Calculated properties

DFT-PBE gives SnRb₄O₄ in #2 (+3% uniaxial strain along [100], other dimensions held) (remark: doubtful) a hole eff. mass (directional harmonic avg.) of 3.431 mₑ.

DFT (LDA) predicts that a 2D form of indium monoselenide has a VBM depth below vacuum of 6.06 eV.

PET-OMAD-S (machine-learned potential) gives GaIn₂PAs₂ in #156 a mean atomic volume of 25.5 A^3/atom.

DFT-PBE predicts that Ti₅SiN₈ in #216 (+1% biaxial strain in the (001) plane) has a hole eff. mass (directional harmonic avg.) of 0.605 mₑ, an E_strain of 2.374 meV atom⁻¹ and an average in-plane stress (tensile positive) of 3.704 GPa.

DFT-PBEsol predicts that AgY₂O₄ in #139 (at 8 GPa) (remark: doubtful) has a D(E) averaged from about 0.2 eV below to about 0.2 eV above E_F of 0.072 states/eV per atom.

DFT-PBEsol predicts that Y₂Tl₂S₃O in #6 (+2% biaxial strain in the (001) plane) has an electron band mass of 0.67 mₑ.

DFT-PBEsol predicts that Tl₃In₃LuMg in #115 has a D(E) averaged from about 0.2 eV below to about 0.2 eV above E_F of 0.510 states/eV per atom.

Experiment gives unstrained SiO2 (P3221) a highest zone-centre phonon of 1157 cm⁻¹ (1.5 K, infrared reflectivity fit). DFT-PBE gives α-quartz SiO2 in P3221 (-0.5% biaxial strain in the (0001) plane) (remark: without LO-TO splitting) an ω_max(Γ) of 1136 1/cm.

MACE-MPA-0 (machine-learned potential) predicts that NiPtSi₂ in #31 (+1.5% uniaxial strain along [010], other dimensions held) has an E_strain of 2.416 meV atom⁻¹ and a σ (uniaxial, tension positive) of 3.646 GPa.

DFT-r2SCAN predicts that hafnium silicate in #109 (at 10 GPa) has a relative volume variation of -3.774 %.

DFT-PBE predicts that Cu2GaAlO4 in P-3m1 (remark: without LO-TO splitting) has an ω_max(Γ) of 747 1/cm.

MACE-MPA-0 (machine-learned potential) gives Co₆ZrGe₆ in #191 a ΔE_f of -0.34 eV per atom.

Measurements on unstrained Ti4CaP6O24 (NaSiCON type, R-3) find a = 8.375, c = 22.061 Å. DFT-PBEsol predicts that NZP-type Ti₄CaP₆O₂₄ (+1.5% uniaxial strain along [0001]) has a lattice parameter along the a axis of 8.407 Å, a unit-cell edge length c of 22.25 Å, a crystallographic density D_x of 2.931 g cm⁻³, a mean nearest-neighbor separation of 1.604 Å, a min. Ca–1NN distance of 2.438 Å and a largest Ca–ligand distance in the first coordination shell of 2.438 Å.

DFT-PBEsol predicts that ZrSnO₃ in #221 (on the lattice of PbZrO3) has a mean nearest-neighbor separation of 2.242 Å and a mean distance d_avg of the 12 nearest atoms from the Sn site of 2.928 Å.

WC predicts that a 2D form of SnVS₂Se₂ has a D(E) averaged from about 0.2 eV below to about 0.2 eV above E_F of 0.446 states/eV per atom.

SevenNet-0 (machine-learned potential) gives PtPb4 in P4/nbm (-0.75% biaxial strain in the (100) plane) an E_strain of 0.601 meV atom⁻¹ and an average in-plane stress (tensile positive) of -0.454 GPa.

DFT (LDA) predicts that InBAsSb in #160 has a ΔE_f of 0.15 eV per atom.

r2SCAN+rVV10 gives TiMgGeO₅ in #38 (+2.4% biaxial strain in the (010) plane) an electron band mass of 1.05 mₑ.

DFT-r2SCAN gives GaAlNP in Cm (-1.6% biaxial strain in the (001) plane) a largest P–ligand distance in the first coordination shell of 2.381 Å and an out-of-plane strain normal to (001) of 1.304 %.

WC gives Zr₂CaPbO₆ in #121 (remark: doubtful: it includes the strain energy of another functional's geometry) a ΔE_f of -3.11 eV per atom.

DFT-PBEsol predicts that ThAsTe in #129 has a D(E) averaged from about 0.2 eV below to about 0.2 eV above E_F of 0.293 states/eV per atom, a G_Hill of 39.39 GPa, a VRH-averaged elastic modulus E of 102.2 GPa, a second-order elastic constant C11 of 127.3 GPa, a second-order elastic constant C12 of 62.32 GPa and a second-order elastic constant C13 of 63.73 GPa.

DFT-PBE predicts that AlTaO4 in Pnc2 has a calculated smallest valence-to-conduction band gap at the same k-point of 3.847 eV.

PET-OMat-S (machine-learned potential) predicts that Co₂NiTe₄ in #227 (remark: without LO-TO splitting) has an ω_max(Γ) of 234 1/cm.

PBE+D3(BJ) predicts that Ga₃InTe₂Se₂ in #156 has a lattice parameter along the a axis of 3.995 Å, a unit-cell edge length c of 16.30 Å, a crystallographic density D_x of 5.434 g cm⁻³, a mean nearest-neighbor separation of 2.583 Å, a min. Ga–1NN distance of 2.458 Å and a largest Ga–ligand distance in the first coordination shell of 2.658 Å.